According to PET-OMat-S (machine-learned potential), Nb₃Ta [P4/mmm] (remark: without LO-TO splitting) has a highest zone-center phonon of 207 cm⁻¹.

According to PET-OMat-S (machine-learned potential), Pb2SSe [P3m1] (remark: without LO-TO splitting) has a highest zone-center phonon of 151 cm⁻¹.

At the DFT (PBEsol) level, fluorite-type BaCl₂ (under 2 GPa pressure) (remark: without LO-TO splitting) shows a highest zone-center phonon of 181 cm⁻¹.

According to MACE-MPA-0 (machine-learned potential), Ta2MoN3 [P-62m] (remark: without LO-TO splitting) has a highest zone-center phonon of 437 cm⁻¹.

Measurements on PbTe (Fm-3m) find a highest zone-centre phonon of 25.81 cm⁻¹ (rocksalt, single crystal, 100 K, inelastic neutron scattering). At the DFT (LDA) level, B1 PbTe (remark: without LO-TO splitting) shows a highest zone-center phonon of 46 cm⁻¹.

In the lab, unstrained SnS2 (P-3m1) shows a highest zone-centre phonon of 339 cm⁻¹ (single crystal, room-temperature far-infrared reflectivity). According to PBE+D3(BJ), 2H-SnS₂ [P3̄m1] (biaxial ε_∥ = -1%, (0001) plane) (remark: without LO-TO splitting) has a highest zone-center phonon of 340 cm⁻¹.

At the DFT (PBE) level, Ca₃BN₃ [P4/mmm] (biaxial ε_∥ = -3.6%, (001) plane) (remark: without LO-TO splitting) shows a highest zone-center phonon of 1698 cm⁻¹.

At the DFT (PBEsol) level, WNbSi₄ [P4/mmm] (remark: without LO-TO splitting) shows a highest zone-center phonon of 407 cm⁻¹.

According to DFT (PBEsol), TiSiC₂ [R3m] (remark: without LO-TO splitting) has a highest zone-center phonon of 754 cm⁻¹.

At the DFT (PBEsol) level, Y2ScInN4 [P4mm] (remark: without LO-TO splitting) shows a highest zone-center phonon of 605 cm⁻¹.

According to DFT (PBEsol), PtS [P4₂/mmc] (under 10 GPa pressure) (remark: without LO-TO splitting) has a highest zone-center phonon of 516 cm⁻¹.

According to MACE-MPA-0 (machine-learned potential), B2 ZnY (remark: without LO-TO splitting) has a highest zone-center phonon of 131 cm⁻¹.

As measured, CdS (F-43m) has a highest zone-centre phonon of 246 cm⁻¹ (film, 4.1 nm, 100 K, in situ resonant Raman). At the PET-OMAD-S (machine-learned potential) level, CdS [P6₃mc] (remark: without LO-TO splitting) shows a highest zone-center phonon of 292 cm⁻¹.

According to PET-MAD-S 1.6 (machine-learned potential), hcp Re (remark: without LO-TO splitting) has a highest zone-center phonon of 118 cm⁻¹.

According to MACE-MPA-0 (machine-learned potential), LiZnGe [P63mc] (remark: without LO-TO splitting) has a highest zone-center phonon of 275 cm⁻¹.

Experimentally, ZnGeN2 (Pna21) has a highest zone-centre phonon of 785.9 cm⁻¹ (single crystal, polarized micro-Raman). According to PET-OMat-S (machine-learned potential), ZnGeN₂ [R3̄m] (remark: without LO-TO splitting) has a highest zone-center phonon of 594 cm⁻¹.